tetragonal BrCl5Cs2Ni (space group I4mm); EV93 (remark: doubtful); one-third of the trace of the high-frequency dielectric tensor 3.672; zero-frequency electronic refractive index (directional average) 1.916
trigonal BiO6PbSb (space group P312); GGA-PBEsol (remark: doubtful); one-third of the trace of the high-frequency dielectric tensor 5.592; zero-frequency electronic refractive index (directional average) 2.365
monoclinic Bi3Cs3S3Se2Te (space group Cm); GGA-PBEsol (remark: doubtful); one-third of the trace of the high-frequency dielectric tensor 9.070; zero-frequency electronic refractive index (directional average) 3.012
tetragonal Na2S4SnZn (space group I-42m); GGA-PBEsol; one-third of the trace of the high-frequency dielectric tensor 4.704; zero-frequency electronic refractive index (directional average) 2.169
tetragonal AsCa2Cs2P (space group P4mm); GAM; one-third of the trace of the high-frequency dielectric tensor 6.071; zero-frequency electronic refractive index (directional average) 2.464
trigonal O6SSe2Yb6 (space group P-31m); GGA-PBEsol; one-third of the trace of the high-frequency dielectric tensor 5.480; photon energy at which the absorption coefficient reaches 10 μm⁻¹ 4.126 eV; R(589 nm) 18.84 %; refractive index n (λ = 589 nm) 2.534; extinction coefficient k at 589 nm 0.000; refractive index n (λ = 193 nm) 3.128
triclinic HLi2PS4 (space group P1); GGA-PBEsol; one-third of the trace of the high-frequency dielectric tensor 4.659; zero-frequency electronic refractive index (directional average) 2.159
orthorhombic Ag2BaHfSe4 (space group I222); GGA-PBEsol (remark: doubtful); one-third of the trace of the high-frequency dielectric tensor 8.333; zero-frequency electronic refractive index (directional average) 2.887
triclinic Al3AsGa3P5 (space group P1); GGA-PBEsol; one-third of the trace of the high-frequency dielectric tensor 9.752; zero-frequency electronic refractive index (directional average) 3.123
chalcopyrite GeN2Zn; SOGGA; one-third of the trace of the high-frequency dielectric tensor 6.133; zero-frequency electronic refractive index (directional average) 2.477 [experiment: GeN2Zn (alloy, P63mc): refractive index = 2.35 (film, at 632.8 nm, rutile prism coupling)]
trigonal F6Mg2Sr (space group P-31m); GGA-PBEsol; one-third of the trace of the high-frequency dielectric tensor 2.025; zero-frequency electronic refractive index (directional average) 1.423; optical birefringence (extraordinary minus ordinary) 0.000
cubic Li8O3S (space group Pm-3m); GGA-PBEsol; one-third of the trace of the high-frequency dielectric tensor 3.353; zero-frequency electronic refractive index (directional average) 1.831; optical birefringence (extraordinary minus ordinary) 0.000
orthorhombic AlAs3Sc4Se3 (space group Pmm2); GGA-PBEsol; one-third of the trace of the high-frequency dielectric tensor 7.684; zero-frequency electronic refractive index (directional average) 2.772
tetragonal AsO8VY2 (space group I-4m2); GGA-PBEsol; one-third of the trace of the high-frequency dielectric tensor 3.970; zero-frequency electronic refractive index (directional average) 1.993; optical birefringence (extraordinary minus ordinary) 0.182
MgAlNO (space group Pca21); r2SCAN+D4; one-third of the trace of the high-frequency dielectric tensor 3.499; zero-frequency electronic refractive index (directional average) 1.871
triclinic Ba2SSr4Te5 (space group P-1); GGA-PBEsol; one-third of the trace of the high-frequency dielectric tensor 6.080; zero-frequency electronic refractive index (directional average) 2.466
rhombohedral GaIn2O6Sc (space group R3); GGA-PBEsol; one-third of the trace of the high-frequency dielectric tensor 4.774; zero-frequency electronic refractive index (directional average) 2.185; optical birefringence (extraordinary minus ordinary) -0.067
tetragonal Ge2O8ScTa (space group I-4m2); GGA-PBEsol; one-third of the trace of the high-frequency dielectric tensor 4.755; zero-frequency electronic refractive index (directional average) 2.181; optical birefringence (extraordinary minus ordinary) 0.132
monoclinic Lu4O7S (space group Cm); GGA-PBEsol; one-third of the trace of the high-frequency dielectric tensor 5.002; zero-frequency electronic refractive index (directional average) 2.236
orthorhombic Ag2BiK4Sb (space group Amm2); GGA-PBEsol; one-third of the trace of the high-frequency dielectric tensor 8.114; zero-frequency electronic refractive index (directional average) 2.848
LaLu7Si8O28 (space group P1); r²SCAN; one-third of the trace of the high-frequency dielectric tensor 3.305; zero-frequency electronic refractive index (directional average) 1.818
monoclinic CdMgS2SeZn (space group C2); GGA-PBEsol; one-third of the trace of the high-frequency dielectric tensor 5.765; zero-frequency electronic refractive index (directional average) 2.401
Cs2NaLaBr5Cl (space group I4mm); GGA-PBEsol; one-third of the trace of the high-frequency dielectric tensor 3.054; zero-frequency electronic refractive index (directional average) 1.748; optical birefringence (extraordinary minus ordinary) -0.013
orthorhombic O4ScTa (space group Cmmm); GGA-PBEsol; one-third of the trace of the high-frequency dielectric tensor 5.353; zero-frequency electronic refractive index (directional average) 2.314